Q: What does optB88-vdW give for Sb substituting for Mo (Sb<sub>Mo</sub>) in WC-type molybdenum mononitride (doped with 25% antimony)?
A: The density of states N(E) averaged over approximately E<sub>F</sub> ± 0.4 eV is 0.459 states/eV per atom.

Task: estimate the r²SCAN result for Y3Ru2Zn (P4/mmm).
Answer: volume per atom 20.7 Å³/atom

Task: estimate the HSEsol result for the (110) face of C3 Ti2 Zr1 (No. 139) (8.9 Å slab).
Answer: calculated electronic band gap 0.00 eV

Task: estimate the PBEsol+DMFT result for Se substituting for S (Se<sub>S</sub>) (5-fold site) in Cl1 Mn1 S2 Sb1 (No. 62) (site fraction 1/16) (remark: not the ground state).
Answer: largest long-lived d-shell local moment in the paramagnetic state 4.825 μ_B and maximum instantaneous local moment of a d shell 4.843 μ_B

Q: What does r2SCAN+SOC give for the (100) face of Au1 Bi2 Ca1 (No. 129) (11.7 Å slab)?
A: The density of states N(E) averaged over approximately E<sub>F</sub> ± 0.2 eV is 0.511 states/eV per atom.

Task: estimate the HSE result for Ce1 Cs2 I6 (No. 225).
Answer: calculated electronic band gap 1.85 eV

Q: What does PET-MAD-S 1.6 (machine-learned potential) give for the (10-10) face of Mg1 Pd2 Sr1 (No. 166) (7.8 Å slab)?
A: The γ<sub>surf</sub> is 1.03 J m-2.

Task: estimate the HSE result for Sr substituting for Ba (Sr<sub>Ba</sub>) in Ba1 Ga2 Pt2 (No. 139) (site fraction 1/5).
Answer: density of states N(E) averaged over approximately E<sub>F</sub> ± 0.4 eV 0.439 states/eV per atom

Task: estimate the GGA-PBEsol result for A15 Nb3Sn (Pm-3n).
Answer: density of states N(E) averaged over approximately E<sub>F</sub> ± 0.4 eV 1.171 states/eV per atom

Task: estimate the GGA-PBEsol result for a neutral Rb vacancy in RbMnSe2 (I-4m2) (36-atom cell).
Answer: density of states N(E) averaged over approximately E<sub>F</sub> ± 0.4 eV 0.492 states/eV per atom, spin polarization near E<sub>F</sub> 91.18 %, net spin magnetic moment per cell 35 μ_B and largest local spin magnetic moment μ<sub>spin</sub> 3.679 μ_B

Task: estimate the GGA-PBEsol result for a neutral Ni-on-Zn antisite defect (Ni<sub>Zn</sub>) in Ba1 Ni3 Zn2 (No. 191) (36-atom supercell).
Answer: density of states N(E) averaged over approximately E<sub>F</sub> ± 0.4 eV 0.595 states/eV per atom

Q: What does r2SCAN+rVV10 give for C substituting for O (C<sub>O</sub>) (next to 4 La) in lanthanum zirconium oxide (No. 227) (site fraction 1/28)?
A: The net spin magnetic moment per cell is 2 μ_B and the largest local spin magnetic moment μ<sub>spin</sub> is 1.264 μ_B.

Q: What does HSEsol give for a 2D sheet of tantalum(IV) selenide (No. 166) (2 monolayers)?
A: The work function φ is 4.81 eV.
In experiments on TaSe2 (P63/mmc), the work function is 5.5 eV (film, 4 layers, in-situ ultraviolet photoemission).

Task: estimate the r2SCAN+D3(BJ) result for Ga1 Mo1 Rh6 (No. 123).
Answer: calculated electronic band gap 0.00 eV

Task: estimate the r²SCAN result for F substituting for O (F<sub>O</sub>) (next to 1 Ga and 1 Ta) in Ca3 Ga3 O14 Si2 Ta1 (No. 150) (site fraction 1/28).
Answer: cell parameter a 8.081 Å, lattice constant c 5.054 Å, mean dopant–neighbour distance over the 2 closest atoms 2.095 Å and ΔV/V (per-atom volumes) 0.844 %

Task: estimate the r2SCAN+rVV10 result for Fe substituting for Ga (Fe<sub>Ga</sub>) in gallium monosulfide (No. 166) (site fraction 1/14).
Answer: cell parameter a 3.599 Å, lattice constant c 23.15 Å, mean dopant–neighbour distance over the 4 closest atoms 2.341 Å and ΔV/V (per-atom volumes) 0.141 %

Task: estimate the SCAN result for Al2 Ga1 Ni3 Zn1 (No. 12) (remark: doubtful: it includes the strain energy of another functional's geometry).
Answer: mixing enthalpy with respect to R-3m Ni<sub>3</sub>Zn<sub>3</sub>Ga and R-3m Ni<sub>3</sub>Al<sub>3</sub>Ga -2.239 meV atom⁻¹

Q: What does HSE give for the (110) face of Mo3 Nb1 W1 (No. 107) (4.5 Å slab) (remark: doubtful: it includes the strain energy of another functional's geometry)?
A: The γ<sub>surf</sub> is 3.16 J m-2.

Q: What does GGA-PBEsol give for the (110) surface of Mg3Ir2Ag (P4/mmm) (9.0 Å film)?
A: The density of states N(E) averaged over approximately E<sub>F</sub> ± 0.2 eV is 0.542 states/eV per atom.

Task: estimate the MS0 result for Fe2 Mn1 (No. 164).
Answer: density of states N(E) averaged over approximately E<sub>F</sub> ± 0.4 eV 0.720 states/eV per atom, spin polarization near E<sub>F</sub> 27.05 % and largest local spin magnetic moment μ<sub>spin</sub> 2.189 μ_B

Q: What does GGA-PBEsol give for LiGaS2 (I-42d)?
A: The direction-averaged hole mass m<sub>h</sub> (harmonic mean) is 0.583 m_e, the arithmetic mean of the Voigt and Reuss shear moduli is 20.47 GPa, the aggregate Young's modulus Y (VRH) is 53.72 GPa, the elastic stiffness c11 is 66.15 GPa, the elastic stiffness c12 is 32.29 GPa and the elastic stiffness c13 is 42.51 GPa.

Q: What does r²SCAN give for a neutral vacancy on the vanadium sublattice (v<sub>V</sub>) (14-fold site) in Ni1 V8 (No. 139) (27-atom supercell) (remark: doubtful: the result may have an error that comes from the set-up or the analysis)?
A: The average outward movement of the atoms coordinating the defect site is -0.026 Å.

Q: What does r2SCAN+rVV10 give for the (100) face of Ni3 Sn1 (No. 139) (3.8 Å slab) (remark: doubtful: the average over energy may be far from the value at the Fermi level itself, and can even change the other way)?
A: The density of states N(E) averaged over approximately E<sub>F</sub> ± 0.2 eV is 1.370 states/eV per atom.

Q: What does GGA-PBEsol give for the (010) face of Mg1 Ni5 P2 (No. 71) (15.9 Å slab)?
A: The work function φ is 4.17 eV.